Calculated properties

Compound; Space group; Case; Method; Remark; Result; experiment
Ho3Al5O12; Ia-3d; -; DFT (r2SCAN); -; highest infrared-active longitudinal optical mode frequency 860 1/cm; -
O4 Pd1 S1; C2/c, no. 15; electrons in the conduction band; HSE06 + SOC; -; "S at carrier concentration 1e+18 cm⁻³ and T = 900 K -770 μV K⁻¹; S at carrier concentration 1e+19 cm⁻³ and T = 900 K -572 μV K⁻¹; S at carrier concentration 1e+20 cm⁻³ and T = 900 K -374 μV K⁻¹; S at carrier concentration 1e+21 cm⁻³ and T = 900 K -180 μV K⁻¹"; -
Cs2 Te2; Pbam, no. 55; -; r2SCAN+rVV10; without LO-TO splitting; highest Γ-point phonon frequency 174 1/cm; -
Cd1 Mg5 O6; C2/m, no. 12; -; DFT (r2SCAN); -; constant-volume specific heat (Cv, 298 K) 0.702 kJ/(kg K); -
Y2MoO6; I41/acd; at 300 K; DFT (r2SCAN); -; "median phonon mean free path for heat conduction 1.9 nm; median phonon group velocity (heat-carrying modes) 2.6 km s⁻¹; median relaxation time of heat-carrying phonons 0.82 ps"; -
Fe3AlC; R-3m; -; DFT (r2SCAN); -; "phonon cutoff frequency 748 1/cm; first moment of the normalized phonon density of states 313 1/cm; equivalent Debye temperature for the first phonon frequency moment 601 K; largest phonon band gap 237 1/cm; energy of zero-point lattice vibrations 58.3 meV atom⁻¹; constant-volume specific heat (Cv, 298 K) 0.488 kJ/(kg K)"; -
Li7 O6 Sb1; R3, no. 146; -; DFT (r2SCAN); -; "high-frequency dielectric constant ε∞ 2.98; lattice contribution to the static dielectric constant 6.15; n 1.73; birefringence Δn 0.027; reflectance R (hν < Eg) 0.071; electronic polarisability 12.2 Å³ per formula unit"; -
Ni6 O8 Pd1; Fm-3m, no. 225; -; hybrid DFT (HSE06); -; "high-frequency dielectric constant ε∞ 5.20; n 2.28; birefringence Δn 0.000; reflectance R (hν < Eg) 0.152; electronic polarisability 20.6 Å³ per formula unit"; -
Bi2 O6 W1; Pca21, no. 29; -; DFT (r2SCAN); without LO-TO splitting; highest Γ-point phonon frequency 985 1/cm; highest zone-centre phonon 816 cm⁻¹ (orthorhombic Aurivillius, powder, 300 K, Raman)
Bi2 O5 Si1; Cmc21, no. 36; -; DFT (r2SCAN); -; "avg. on-site spring constant k of Bi 204 N/m; avg. on-site spring constant k of Si 684 N/m; avg. on-site spring constant k of O 235 N/m"; -
MgAgAs-type ErPdSb; -; -; hybrid DFT (HSE06); -; "undoped Seebeck coefficient at 300 K 285 μV K⁻¹; undoped Seebeck coefficient at 600 K 133 μV K⁻¹; undoped Seebeck coefficient at 900 K 81 μV K⁻¹"; -
Y2Cu2O5; Pna21; -; DFT (r2SCAN); -; "avg. on-site spring constant k of Y 220 N/m; avg. on-site spring constant k of Cu 207 N/m; avg. on-site spring constant k of O 173 N/m"; -
Bi3 La1 S6; P21/m, no. 11; mobile holes (h⁺); r2SCAN + SOC; The undoped crystal's own electrons and holes change the coefficient by 10 μV/K or more up to 10¹⁸ per cm³ at 900 K, and the second set's often at heavier doping and lower temperature too. Those values hang on the gap, and on giving electrons and holes the same relaxation time. r2SCAN usually makes a gap too narrow. HSE06 gives these bands a gap of 1.32 eV; "S at carrier concentration 1e+18 cm⁻³ and T = 600 K 671 μV K⁻¹; S at carrier concentration 1e+19 cm⁻³ and T = 600 K 474 μV K⁻¹; S at carrier concentration 1e+20 cm⁻³ and T = 600 K 280 μV K⁻¹; S at carrier concentration 1e+21 cm⁻³ and T = 600 K 100 μV K⁻¹"; -
MoSBr; F-43m; -; DFT (r2SCAN); signs depend on the cell's orientation; d14 coefficient -3.6 pC/N; -
Bi1 Cl1 O2 Sr1; Cmcm, no. 63; -; DFT (r2SCAN); -; highest infrared-active longitudinal optical mode frequency 597 1/cm; -
S2 Sc1 Tl1; P63/mmc, no. 194; calculated at 300 K; DFT (r2SCAN); -; "upper cut-off frequency enclosing 50% of the integrated spectral thermal conductivity κ(ω) for 100 nm grains 133 1/cm; upper cut-off frequency enclosing 90% of the integrated spectral thermal conductivity κ(ω) for 100 nm grains 276 1/cm"; -